Within DFT (PBE), CsCl-type RbI (space group Pm-3m) is found to have a hole conductivity effective mass (directional harmonic mean) of 0.920 m0.
Within PBE+U, BaLuMn2O6 (space group Cmmm) is found to have a formation energy per atom of -2.7 eV atom⁻¹.
In experiments on KCl (Fm-3m), the bulk modulus is 17.5 GPa (rocksalt, 298 K, isothermal, from compiled compressibilities). Within DFT (PBEsol), rock salt KCl is found to have an incompressibility of 19 GPa.
Within DFT (PBE), LiSr2InSb2 (space group Pmn21) is found to have a formation energy per atom of -0.7 eV atom⁻¹.
Sc4LiPb (space group P-6m2) was studied in SevenNet-0 (machine-learned potential), where its softest optical mode frequency at q = 0 (negative if unstable) equals -54.97 1/cm.
Within DFT (PBE), a free-standing 2D crystal of AgBiCl4 (uniaxially strained by +4% along a shortest lattice vector) (remark: doubtful) is found to have a hole conductivity effective mass (directional harmonic mean) of 1.682 m0.
Within DFT (r2SCAN), K2TiMoO6 (space group P4/mmm) (under 10 GPa pressure) is found to have a mean atomic volume of 11 Å³/atom.
In the lab, unstrained Si3N4 (P63/m) shows a volume of 10.39 Å³/atom (200 K, diffraction). beta-Si3N4 (+1% [0001] uniaxial strain) was studied in SevenNet-0 (machine-learned potential), where its mean atomic volume equals 11 Å³/atom.
Within SevenNet-0 (machine-learned potential), MgIn2N2F2 (space group F-43m) (remark: without LO-TO splitting) is found to have a highest phonon wavenumber at q = 0 (without LO–TO splitting) of 587 1/cm.
A free-standing 2D crystal of Cd2AsBr (in-plane uniaxial ε = +0.8%, ⊥ shortest lattice translation) was studied in DFT (r2SCAN) (remark: doubtful), where its conduction band minimum below the vacuum level equals 4.4 eV.
LuTiO3Cl (space group C2/m) (+1.6% biaxial strain in the (010) plane) was studied in DFT (PBE), where its mean atomic volume equals 15 Å³/atom.
Si2GeO6 (space group C2) (-1.5% uniaxial strain along [100]) was studied in DFT (PBE) (remark: doubtful), where its d_min(Ge–first shell) equals 1.751 Å and its longest Ge–neighbour distance in the first coordination sphere equals 1.754 Å.
Within DFT (r2SCAN), Pb2ZrTiO6 (space group Pmm2) (biaxial ε∥ = +1%, (100) plane) is found to have a calculated energy gap of 2.7 eV.
ordered Ga0.375Al0.625N (space group Pm) was studied in DFT (PBEsol) (remark: without LO-TO splitting), where its highest phonon wavenumber at q = 0 (without LO–TO splitting) equals 785 1/cm.
orthorhombic ZnGeN2 (space group Pna21) (+1.5% uniaxial strain along [010]) was studied in DFT (PBE), where its hole conductivity effective mass (directional harmonic mean) equals 0.439 m0, its E_strain equals 1.874 meV per atom and its axial stress under uniaxial loading (tensile positive) equals 3.511 GPa.
Hf2ZrSe3Te3 (space group P3m1) (+1% (0001) biaxial strain, out-of-plane dimension fixed) was studied in PBE+D3(BJ), where its average distance from each atom to its closest neighbor equals 2.748 Å, its d_min(Te–first shell) equals 2.890 Å and its longest Te–neighbour distance in the first coordination sphere equals 2.909 Å.